Simulation summary

* TlI, two-dimensional crystal: rev-vdW-DF2 (remark: without LO-TO splitting) highest Γ-point phonon frequency 85 cm⁻¹
* CdCuV2O7 (space group C2): SevenNet-l3i5 (machine-learned potential) (remark: without LO-TO splitting) highest Γ-point phonon frequency 827 cm⁻¹
* HgZnSeTe (space group R3m), +2.4% biaxial strain in the (0001) plane, other dimensions held: PET-OMAD-S+D3(BJ) (machine-learned potential) (remark: without LO-TO splitting) highest Γ-point phonon frequency 205 cm⁻¹
* wurtzite InSb (space group P6₃mc, No. 186), -1.5% biaxial strain in the (0001) plane, other dimensions held: DFT (LDA) (remark: without LO-TO splitting) highest Γ-point phonon frequency 193 cm⁻¹ [measured: unstrained InSb (zincblende, F-43m): highest zone-centre phonon = 179.6 cm⁻¹ (300 K, polarized micro-Raman)]